First-principles data

UCuAs2 (space group No. 129); HISS; calculated band gap 0.00 eV
UAsTe (space group No. 139); SevenNet-l3i5 (machine-learned potential); lowest optical phonon at the zone centre (negative if imaginary) 49.43 cm⁻¹
Ni5GaP (space group P4/mmm); HSE06; density of states within about 0.2 eV of the Fermi level 0.098 states/eV per atom
Y3ScO6 (space group No. 148), uniaxially strained by +4.5% along [0001], zero transverse strain; HSE06; calculated smallest direct gap 5.885 eV; energy relative to the unstrained cell 17.45 meV/atom; uniaxial stress, positive in tension 8.960 GPa
Ce2FeNiN (space group P4/mmm); MACE-MPA-0 (machine-learned potential); volume 17.6 Å³ per atom
Ag7Cu (space group No. 139); r2SCAN (remark: without LO-TO splitting); top optical phonon 176 cm⁻¹
Ni2SiGe (space group Fm-3m), at 8 GPa; PBEsol (remark: without LO-TO splitting); top optical phonon 255 cm⁻¹
InSH (space group No. 6), +1% uniaxial deformation along [001]; SCAN+rVV10; mean electron mass 0.32 electron masses
Fe2CoB2 (space group No. 71); r2SCAN; net moment 1.04 μB per atom
Sc4Pd3 (space group R-3m); HSE06; elastic constant C33 129.5 GPa; elastic constant C44 49.82 GPa; Poisson's ratio (Hill average) 0.328; longitudinal speed of sound in a polycrystal 4.925 km/s; transverse speed of sound in a polycrystal 2.492 km/s; elastic Debye temperature 307.2 K
Al2PN (space group No. 38); HSE06; calculated band gap 1.00 eV
BaMnOsO6 (space group P312), -4.5% biaxial strain in the (0001) plane, other dimensions held; PBEsol; net moment 0.33 μB per atom
MgLa2Zn3 (space group P4/mmm); SevenNet-0 (machine-learned potential); shear modulus (Hill average) 12.89 GPa; Young's modulus (Hill average) 34.96 GPa; elastic constant C11 48.10 GPa; elastic constant C12 34.53 GPa; elastic constant C13 33.98 GPa; elastic constant C33 64.92 GPa
NbMoO5 (space group No. 85), at the lattice parameters of VMoO5; PBEsol+SOC; density of states within about 0.4 eV of the Fermi level 0.359 states/eV per atom
YAl3B4O12 (space group R32), at 16 GPa; DD-r2SCANH; calculated band gap 9.30 eV [expt.: YAl3B4O12 (R32) at ambient pressure: optical gap = 7.5 eV (ultraviolet transmission cutoff)]
La4Pb3 (space group R-3); optB88-vdW; energy of formation -0.59 eV per atom [expt.: La4Pb3 (phase not stated): formation enthalpy = -489.1 kJ/mol (direct isoperibol calorimetry)]
AgZn2GaS4 (space group No. 40); r2SCAN; volume 20.6 Å³ per atom
Cu2ZnSiS4 (space group Pc), -4.5% biaxial strain in the (001) plane; CAM-B3LYP; calculated smallest direct gap 5.950 eV [expt.: unstrained Cu2ZnSiS4 (wurtz-stannite, Pmn21): smallest direct gap = 3.39 eV (single crystal, E perpendicular to c, extrapolated to 0 K, piezoreflectance)]
BaLiBi (space group No. 194), [0001], [1-100] shear strain component = +1.8%; PBEsol (remark: doubtful); mean electron mass 0.30 electron masses
Cd2Ti2SnO8 (space group No. 12); SevenNet-0 (machine-learned potential) (remark: doubtful: the cell is unstable against strain in DFT); shear modulus (Hill average) 27.83 GPa; Young's modulus (Hill average) 77.71 GPa; Poisson's ratio (Hill average) 0.396; longitudinal speed of sound in a polycrystal 5.397 km/s; transverse speed of sound in a polycrystal 2.239 km/s; elastic Debye temperature 320.3 K
SrV2MoO8 (space group No. 12); r2SCAN; volume 15.0 Å³ per atom
CoNiAs (space group No. 216); r2SCAN (remark: doubtful); energy of formation -0.14 eV per atom
Ag3AsO3 (space group No. 161); PBEsol (remark: without LO-TO splitting); top optical phonon 667 cm⁻¹
Sn5SSe3Te (space group No. 107); HSE03 (remark: doubtful: the gap is so narrow that the bands may be crossed or inverted); calculated smallest direct gap 0.184 eV
Ni7GaAs2 (space group I4/mmm); r2SCAN; density 8.485 g/cm³; mean distance to the nearest neighbour 2.367 Å; lattice constant a 3.635 Å; lattice constant c 18.68 Å; mean distance from the Ga site to its 12 nearest neighbours 2.523 Å
Sb2Te3 (space group R-3c), +2% uniaxial strain along [1-100]; LDA; energy relative to the unstrained cell -1.498 meV/atom; uniaxial stress, positive in tension 0.166 GPa
CClN (space group No. 107); MACE-MPA-0+D3(BJ) (machine-learned potential); bulk modulus 17 GPa
Mn3Cu2Mg3 (space group No. 71); PBEsol; net moment 1.30 μB per atom
CoFeBi2O8 (space group No. 65); PBEsol; reflectance at 589 nm 42.88 %; refractive index at 589 nm 2.508; refractive index at 193 nm 1.486; extinction coefficient at 193 nm 1.267
YRh2GaSi (space group No. 129); MACE-MPA-0 (machine-learned potential) (remark: without LO-TO splitting); top optical phonon 383 cm⁻¹
CoCu2Ti4 (space group No. 166), at the lattice parameters of CoCu2Al4; HISS; calculated band gap 0.00 eV
Co3Zn2B2 (space group No. 65), at the lattice parameters of Co3Al2B2; PBEsol; longitudinal speed of sound in a polycrystal 5.925 km/s; transverse speed of sound in a polycrystal 3.020 km/s; elastic Debye temperature 474.8 K